Computed values

According to r²SCAN, Ba3ZrS5 in P4/mmm has an electronic permittivity of 5.88. According to HSE06+D3, RuSi in F-43m has an electronic permittivity of 39.05, a lowest optical vibration at Γ of 436 cm⁻¹ and a highest vibration at Γ, with the longitudinal shift of 474 cm⁻¹. According to r²SCAN, Pb3MgS4 in I-43m has an electronic permittivity of 10.76, a lowest optical vibration at Γ of 34 cm⁻¹, a highest vibration at Γ, with the longitudinal shift of 277 cm⁻¹ and a mean frequency of the polar vibrations of 71 cm⁻¹. According to r²SCAN, SnO in P63mc has an electronic permittivity of 6.41, a lowest optical vibration at Γ of -19 cm⁻¹ and a highest vibration at Γ, with the longitudinal shift of 480 cm⁻¹. At the r²SCAN level, TaO2Br in Cmcm shows an electronic permittivity of 4.36, a lowest optical vibration at Γ of -40 cm⁻¹ and a highest vibration at Γ, with the longitudinal shift of 857 cm⁻¹. At the r²SCAN+U level, Cu2SiO3 in Pmmn shows an electronic permittivity of 5.43. At the r²SCANh level, BaGa2O4 in P-31m shows an electronic permittivity of 3.12, a lowest optical vibration at Γ of -44 cm⁻¹ and a highest vibration at Γ, with the longitudinal shift of 913 cm⁻¹. At the r²SCAN level, GeS2 in P42/nmc shows an electronic permittivity of 5.44. At the r²SCANh level, Ba2LaAgTi4O12 in Amm2 shows an electronic permittivity of 5.41, a lowest optical vibration at Γ of -35 cm⁻¹ and a highest vibration at Γ, with the longitudinal shift of 834 cm⁻¹. According to r²SCAN, BeGaAsTe in P3m1 has an electronic permittivity of 8.94. According to r²SCAN, PbHfO3 in R3c has an electronic permittivity of 5.42, a lowest optical vibration at Γ of 52 cm⁻¹ and a highest vibration at Γ, with the longitudinal shift of 807 cm⁻¹. At the r²SCAN level, CaMg5Ta2O2N6 in Pm shows an electronic permittivity of 6.72, a lowest optical vibration at Γ of 99 cm⁻¹, a highest vibration at Γ, with the longitudinal shift of 794 cm⁻¹ and a mean frequency of the polar vibrations of 245 cm⁻¹. At the r²SCANh level, Na3Ag2AuS3 in Pnma shows an electronic permittivity of 4.53, a lowest optical vibration at Γ of 23 cm⁻¹ and a highest vibration at Γ, with the longitudinal shift of 351 cm⁻¹. At the HSE06 level, ZnTaNbO6 in P42nm shows an electronic permittivity of 4.95, a lowest optical vibration at Γ of -54 cm⁻¹ and a highest vibration at Γ, with the longitudinal shift of 895 cm⁻¹. At the r²SCAN+U level, WO3 in Cc shows an electronic permittivity of 4.32, a lowest optical vibration of 51 cm⁻¹, a highest vibration at Γ, with the longitudinal shift of 1006 cm⁻¹, a largest principal refractive index of 2.08 and a largest principal Born charge of W of 12.50 e. In experiments on WO3 (P21/c), the electronic permittivity is 5 (300 K). According to r²SCAN, Li7I8 in Cm has an electronic permittivity of 3.81. At the HSEsol level, CsSmSiS4 in P212121 shows an electronic permittivity of 4.26, a lowest optical vibration at Γ of 19 cm⁻¹ and a highest vibration at Γ, with the longitudinal shift of 597 cm⁻¹. At the r²SCAN+U level, Li4WO5 in I4 shows an electronic permittivity of 3.81, a lowest optical vibration at Γ of 174 cm⁻¹, a highest vibration at Γ, with the longitudinal shift of 861 cm⁻¹, a lowest polar vibration of 174 cm⁻¹ and a static birefringence of 0.92. According to HSE06, SrTa2O6 in P-31m has an electronic permittivity of 3.55, a lowest optical vibration at Γ of 25 cm⁻¹ and a highest vibration at Γ, with the longitudinal shift of 782 cm⁻¹. At the r²SCANh level, LiGaTi2O6 in R3 shows an electronic permittivity of 4.63, a lowest optical vibration at Γ of 217 cm⁻¹ and a highest vibration at Γ, with the longitudinal shift of 835 cm⁻¹. According to r²SCAN+U, VO2F in C2/m has an electronic permittivity of 4.25, a lowest optical vibration of 9 cm⁻¹, a highest vibration at Γ, with the longitudinal shift of 1104 cm⁻¹, a largest principal refractive index of 2.54 and a largest principal Born charge of V of 9.09 e. According to r²SCAN, MgSiO3 in Pbcn has an electronic permittivity of 2.68, a lowest optical vibration of 78 cm⁻¹, a highest vibration at Γ, with the longitudinal shift of 1158 cm⁻¹ and a polar coupling factor 1/ε∞ − 1/ε0 of 0.222. In the lab, MgSiO3 (Pbca) shows an electronic permittivity of 2.66 (along c, 60 K, polarised infrared reflectance). At the HSE06 level, ZnTi3O7 in Cc shows an electronic permittivity of 5.46, a lowest optical vibration at Γ of 95 cm⁻¹ and a highest vibration at Γ, with the longitudinal shift of 880 cm⁻¹. At the r²SCAN level, Cs3Sc(PO4)2 in P-3m1 shows an electronic permittivity of 3.02, a lowest optical vibration at Γ of 57 cm⁻¹ and a highest vibration at Γ, with the longitudinal shift of 1104 cm⁻¹. At the r²SCANh level, monoclinic ZnWO4 shows an electronic permittivity of 4.61, a lowest optical vibration at Γ of 88 cm⁻¹ and a highest vibration at Γ, with the longitudinal shift of 923 cm⁻¹. At the r²SCAN level, Li2SnS2 in P-3m1 shows an electronic permittivity of 7.01, a lowest optical vibration at Γ of 47 cm⁻¹, a highest vibration at Γ, with the longitudinal shift of 426 cm⁻¹, a lowest polar vibration of 47 cm⁻¹ and a static birefringence of 6.52. According to r²SCAN, Na2W2O7 in Cmce has an electronic permittivity of 3.09, a lowest optical vibration at Γ of 33 cm⁻¹, a highest vibration at Γ, with the longitudinal shift of 985 cm⁻¹ and a mean frequency of the polar vibrations of 180 cm⁻¹. At the HSEsol level, Ba5Hf4S13 in I4/mmm shows an electronic permittivity of 6.93, a lowest optical vibration at Γ of 25 cm⁻¹ and a highest vibration at Γ, with the longitudinal shift of 430 cm⁻¹. According to r²SCAN0, Na6Ho8O12(O2)3 in P21/c has an electronic permittivity of 3.07. At the r²SCAN level, CaRe2O8 in P213 shows an electronic permittivity of 2.41, a lowest optical vibration at Γ of 17 cm⁻¹ and a highest vibration at Γ, with the longitudinal shift of 1037 cm⁻¹. At the r²SCAN0 level, Rb2HfO3 in Cmce shows an electronic permittivity of 2.58, a lowest optical vibration at Γ of 10 cm⁻¹ and a highest vibration at Γ, with the longitudinal shift of 878 cm⁻¹. At the r²SCANh level, PrNdW2N6 in P21/m shows an electronic permittivity of 6.24, a lowest optical vibration at Γ of 26 cm⁻¹ and a highest vibration at Γ, with the longitudinal shift of 1005 cm⁻¹.